optB88-vdW run on ordered WSe1.5S0.5 in Cm, no. 8, -1.5% (100) biaxial strain finished: directionally averaged hole effective mass (harmonic mean) = 0.932 mₑ, energy relative to the unstrained structure = 6.888 meV/atom, mean in-plane stress (negative in compression) = -3.630 GPa
PBE run on 4H-ZnS in P63mc finished: lowest zone-center optical phonon frequency (negative if imaginary) = 54.07 cm-1, orientationally averaged electronic relative permittivity ε_r,∞ = 5.886; vs experiment: ZnS (phase not stated): electronic permittivity 5
r²SCAN+rVV10 run on Hf3ZrO8 in Pmm2, +1.5% biaxial strain in the (010) plane finished: directionally averaged hole effective mass (harmonic mean) = 1.266 mₑ, energy relative to the unstrained structure = 4.448 meV/atom, mean in-plane stress (negative in compression) = 4.149 GPa
PBE run on TaNb3C3 in R3m, no. 160 finished: lowest zone-center optical phonon frequency (negative if imaginary) = 72.24 cm-1
PBEsol run on PbSi5Ge5C in Cm, no. 8 finished: cell volume per atom = 21 Å³ per atom
WC run on MnFePtNi in Pmmm, no. 47 finished: net magnetization = 1.8 μ_B/atom
PBE run on PtNi7Si8 in Cm, no. 8, external pressure of 5 GPa finished: cell volume per atom = 12 Å³ per atom
PBEsol run on L12 YIn3 (remark: doubtful) finished: average v_F = 6.421 10⁵ m/s
r²SCAN+D4 run on delafossite AgInO2 in R-3m finished: computed lowest direct bandgap = 1.519 eV; vs experiment: smallest direct gap 3.0 eV (3-layer polytype, powder, diffuse reflectance)
PBEsol run on CsKGe2Br6 in Pm, -2% uniaxial strain along [100] finished: cell volume per atom = 34 Å³ per atom
PBE run on Cs2In2Br3F3 in R3m, no. 160, +1.2% (0001) biaxial strain finished: average electron effective mass = 0.63 mₑ
PBE run on Au2PdPbO4 in I-4m2, no. 119 finished: lowest zone-center optical phonon frequency (negative if imaginary) = 32.89 cm-1
LDA run on Cd4Se3Te in P3m1, -1.2% biaxial strain in the (0001) plane finished: cell volume per atom = 28 Å³ per atom
PW91 run on Fe3Co2Ni in P4/mmm, no. 123, uniaxial strain ∥ [001]: +3% finished: net magnetization = 2.0 μ_B/atom
PBEsol run on smithsonite (zinc carbonate) in R-3c, no. 167, external pressure of 5 GPa (remark: without LO-TO splitting) finished: highest phonon wavenumber at q = 0 (without LO–TO splitting) = 1428 cm-1; vs experiment: ZnCO3 (R-3c) at ambient pressure: highest zone-centre phonon 1408 cm⁻¹ (powder, Raman)
PBE run on Na6NBi in P-6m2 finished: computed band-gap energy = 0.0 eV
MACE-MPA-0 (machine-learned potential) run on Ba2ZrTiO6 in P4mm, no. 99 finished: cell volume per atom = 14 Å³ per atom
PBEsol run on Hf3MoC4 in Pm-3m finished: DOS near E_F (about ±0.2 eV) = 0.345 states/eV per atom, G_VRH = 196.6 GPa, VRH-averaged elastic modulus E = 477.2 GPa, elastic modulus C11 = 590.4 GPa, elastic modulus C12 = 121.3 GPa, elastic modulus C44 = 174.7 GPa
PBEsol run on CSi7 in R3, -0.5% uniaxial strain along [11-20] finished: DOS near E_F (about ±0.2 eV) = 0.145 states/eV per atom, energy relative to the unstrained structure = 0.199 meV/atom, applied uniaxial stress (σ > 0 for tension) = -0.809 GPa
PBE run on RhCo3Si4 in R3, no. 146, +2.4% biaxial strain parallel to (0001), zero out-of-plane strain finished: computed band-gap energy = 0.0 eV
LDA run on TiMo3S4Se4 in Pmm2 finished: cell volume per atom = 18 Å³ per atom
PBE run on w-BN in P63mc finished: orientationally averaged electronic relative permittivity ε_r,∞ = 4.601; vs experiment: BN (phase not stated): electronic permittivity 4.5
PBE run on Au2PbSb2 in Cmcm, no. 63 finished: lowest zone-center optical phonon frequency (negative if imaginary) = -33.46 cm-1
SevenNet-l3i5 (machine-learned potential) run on Sr2SbF in P4/mmm, no. 123 finished: formation energy = -2.1 eV/atom